Simulation summary

[r²SCAN] hcp Au in P6_3/mmc, +1.8% shear strain between [1-100] and [0001]: electronic density of states near the Fermi level (within about 0.2 eV) = 0.286 states/eV per atom, Fermi velocity averaged over the Fermi surface = 13.78 10⁵ m/s, strain-induced change in total energy = 0.458 meV atom⁻¹, shearing stress = 0.476 GPa
[MACE-MPA-0 (machine-learned potential)] Mn6IrPt in P-6m2: mean atomic volume = 12.1 Å^3/atom
[PET-MAD-S 1.6+D3(BJ) (machine-learned potential)] AlB5N6 in P-62m, -1.5% uniaxial strain along [1-100]: strain-induced change in total energy = 4.811 meV atom⁻¹, uniaxial normal stress (compression negative) = -10.74 GPa
[DFT-LDA] CoNiGeSi in P21: electronic density of states near the Fermi level (within about 0.2 eV) = 0.480 states/eV per atom
[DFT-LDA] L12 Pt3In, +0.8% biaxial strain in the (111) plane: electronic density of states at the Fermi level N(EF) = 0.794 states/eV per atom, Fermi velocity averaged over the Fermi surface = 3.891 10⁵ m/s, strain-induced change in total energy = 2.305 meV atom⁻¹, average in-plane stress (σxx + σyy)/2 (tensile > 0) = 2.885 GPa
[LDA+SOC] Ga2AlN3 in P3m1, +3% biaxial strain in the (0001) plane: calculated direct gap Eg,dir = 2.033 eV; vs measured: Ga2AlN3 (alloy, P63mc): band gap = 4.09 eV (film, photoluminescence peak)
[GGA-PBEsol] GeSi5N8 in Pm, -3% biaxial strain in the (010) plane: mean atomic volume = 10.3 Å^3/atom
[GGA-PBEsol] MoO3, 2D form: E_vac − E_CBM = 6.82 eV
[WC] Bi2O2Se in I4/mmm (remark: without LO-TO splitting): highest-frequency Γ mode without LO–TO splitting = 444 cm⁻¹
[PBE+D3(BJ)] Pt2SSe3 in Cm, +1.6% biaxial strain in the (100) plane: longest S bond length in the first coordination shell = 2.452 Å, relative change in the (100) interplanar spacing = -2.153 %
[GFN1-xTB (tight binding)] Ti2Pt2SSe7 in P3m1, +5.4% shear strain between [1-100] and [11-20] (remark: doubtful: this method may have relaxed the cell to another structure than the given one): electronic density of states near the Fermi level (within about 0.4 eV) = 1.137 states/eV per atom, strain-induced change in total energy = -19.15 meV atom⁻¹, shearing stress = 0.932 GPa
[HSE] TiSiC2 in P3m1, +2.4% biaxial strain in the (0001) plane: calculated direct gap Eg,dir = 1.770 eV
[SevenNet-0 (machine-learned potential)] Rb2Ba3Sr3 in R3m: incompressibility = 17 GPa
[GGA-PBE] TaTiSi2 in R-3m, -3% biaxial strain in the (0001) plane: electronic density of states near the Fermi level (within about 0.2 eV) = 0.544 states/eV per atom, Fermi velocity averaged over the Fermi surface = 4.331 10⁵ m/s
[PET-OMat-S (machine-learned potential)] In6AsSb5 in P-4m2: formation energy = -0.13 eV/atom
[EAM (force field)] TaW2 in Fmmm, +1.2% biaxial strain in the (001) plane: lowest optical phonon frequency at Γ (imaginary shown as negative) = 87.82 cm⁻¹
[HSE06+D3(BJ)] ScCl3 in R-3, +3% biaxial strain in the (0001) plane: calculated energy band gap = 5.17 eV
[rev-vdW-DF2] SnZnSSe in P-6m2, at 4 GPa: mean atomic volume = 24.9 Å^3/atom
[GGA-PBE] W2SSe3, 2D form, +2% uniaxial strain in its plane, at right angles to a shortest lattice vector (remark: doubtful): valence band maximum below the vacuum level = 5.10 eV
[MACE-MPA-0 (machine-learned potential)] Sr2RuFeO6 in P4/mmm: mean atomic volume = 12.5 Å^3/atom
[GGA-PBE] TlInBi2 in P4/mmm: electronic density of states near the Fermi level (within about 0.2 eV) = 0.513 states/eV per atom, Fermi velocity averaged over the Fermi surface = 8.912 10⁵ m/s
[HSE06@PBE] Hf3ZrS4Se4 in P3m1: calculated energy band gap = 1.31 eV
[PBE+SOC] face-centered cubic Ru: electronic density of states near the Fermi level (within about 0.2 eV) = 1.056 states/eV per atom, Fermi velocity averaged over the Fermi surface = 6.860 10⁵ m/s
[r²SCAN] YScO3 in Pm-3m: calculated direct gap Eg,dir = 2.871 eV
[PET-OMat-S (machine-learned potential)] K2LuAgI6 in Fm-3m (remark: without LO-TO splitting): highest-frequency Γ mode without LO–TO splitting = 132 cm⁻¹
[GGA-PBE] Sr2IrO2S2 in I4/mmm: magnetic moment = 0.12 μB per atom
[GGA-PBEsol] HfTiNb2N4 in P2/m, +0.5% uniaxial strain along [001]: unit-cell parameter a = 5.325 Å, b lattice parameter = 3.076 Å, lattice constant c = 5.409 Å, crystallographic density Dx = 9.299 g/cm³, ⟨dNN⟩ = 2.163 Å, shortest bond length from Ti to its first coordination sphere = 2.141 Å
[MACE-MPA-0 (machine-learned potential)] TiTaNbCo9 in P4mm, +1.5% biaxial strain in the (110) plane: mean atomic volume = 12.3 Å^3/atom
[GGA-PBE] TaWO4 in Cmmm, at 5 GPa (remark: doubtful): electronic density of states near the Fermi level (within about 0.2 eV) = 0.418 states/eV per atom
[WC] SrFeO2 in P4/mmm, spins alternating (110) planes: magnetic moment = 0.00 μB per atom
[PBE+D3(BJ)] WSeS in P-6m2, -2.25% uniaxial strain along [11-20], other dimensions held (remark: doubtful): conduction-band effective mass = 0.53 m_0
[GGA-PBE] LuScAl2O6 in Fm-3m: mean atomic volume = 9.8 Å^3/atom